Calculated properties

r2SCAN run on Pd6PH2 (space group P4/mmm) finished: mean atomic volume = 12.2 Å3/atom
HSE06 run on cubic Zr3N4 finished: mean atomic volume = 10.9 Å3/atom [experimental value: volume 10.94 Å³/atom (diffraction)]
r²SCAN+rVV10 run on LiCuIn2Te4 (space group #121) finished: mean atomic volume = 31.0 Å3/atom
r2SCAN run on Cs3Li2ScCl2F6 (space group P-3m1) finished: mean atomic volume = 21.2 Å3/atom
r²SCAN+D4 run on SbSe (space group #164) finished: mean atomic volume = 28.3 Å3/atom
r²SCAN+rVV10 run on Cs2MgGeTe4 (space group #70) finished: mean atomic volume = 40.4 Å3/atom
r2SCAN run on Li3Nb4O12 (space group #1) finished: mean atomic volume = 11.3 Å3/atom
r2SCAN run on RuRh2Si4 (space group I41/a) finished: mean atomic volume = 14.3 Å3/atom
r2SCAN run on Pd3TeO6 (space group #12) finished: mean atomic volume = 12.7 Å3/atom
r2SCAN run on Sb2O3F3 (space group #155) finished: mean atomic volume = 14.4 Å3/atom
PBEsol run on Ta2WB4 (space group #44) finished: mean atomic volume = 9.9 Å3/atom
r²SCAN+rVV10 run on KAlO2 (space group #61) finished: mean atomic volume = 14.1 Å3/atom [experimental value: volume 14.35 Å³/atom (diffraction)]
r2SCAN run on LiCoB4 (space group #65) finished: mean atomic volume = 8.1 Å3/atom
PBEsol run on DyScRhAg (space group #216) finished: mean atomic volume = 19.3 Å3/atom
r2SCAN run on In3O (space group I4/mmm) finished: mean atomic volume = 22.6 Å3/atom
r²SCAN+rVV10 run on laitakarite (Bi4Se2S) finished: mean atomic volume = 29.9 Å3/atom
r2SCAN run on Gd2O3 (space group C2/m) finished: mean atomic volume = 14.4 Å3/atom [experimental value: Gd2O3 (Ia-3): volume 15.80 Å³/atom (293 K, diffraction)]
HSE06 run on La2Zr3N6 (space group C2/m) finished: mean atomic volume = 15.2 Å3/atom
r2SCAN run on Dy2Ir3Al (space group #166) finished: mean atomic volume = 17.7 Å3/atom
r²SCAN+U run on Mg3FeAlGeO8 (space group #160) finished: mean atomic volume = 10.0 Å3/atom
r²SCAN+rVV10 run on Zn5(CN2)4(OH)F (space group #44) finished: mean atomic volume = 12.8 Å3/atom
r2SCAN run on Ti2NbWC4 (space group #65) finished: mean atomic volume = 10.4 Å3/atom
r2SCAN run on Co3Mn10N13 (space group #12) finished: mean atomic volume = 8.8 Å3/atom
r²SCAN+D4 run on LiSc(TeO3)2 (space group #146) finished: mean atomic volume = 15.1 Å3/atom